With r2SCAN meta-GGA, we obtain for Be2SiS4 in I-42m an atomic volume of 17.1 Å3/atom. With r²SCAN+D4, we obtain for Li13I17 in C2 an atomic volume of 29.0 Å3/atom. With DFT-LDA, we obtain for VHf3B8 in P6/mmm an atomic volume of 9.0 Å3/atom. With r2SCAN meta-GGA, we obtain for Na5Ba4SrMg5Ga5Se20 in I-4 an atomic volume of 27.2 Å3/atom. Calculations on MnFe2Rh in F-43m with r2SCAN meta-GGA yield an atomic volume of 13.2 Å3/atom. With r2SCAN meta-GGA, we obtain for Mn3CoN4 in Pm-3m an atomic volume of 8.8 Å3/atom. Calculations on ScTlTe2 in R-3m with HSE06 hybrid DFT yield an atomic volume of 31.8 Å3/atom. With r²SCAN+rVV10, we obtain for ZnB2Se4 in Pban an atomic volume of 22.8 Å3/atom. Calculations on Na6XeO8 in P-1 with r2SCAN meta-GGA yield an atomic volume of 12.8 Å3/atom. Calculations on chalcopyrite ZnGeAs2 with HSE06 hybrid DFT yield an atomic volume of 22.8 Å3/atom. In experiments on it, the volume is 22.40 Å³/atom (diffraction). With r2SCAN meta-GGA, we obtain for PbCsO2 in C2 an atomic volume of 33.3 Å3/atom. Calculations on Ta2ZrS6 in C2/m with r²SCAN+rVV10 yield an atomic volume of 20.4 Å3/atom.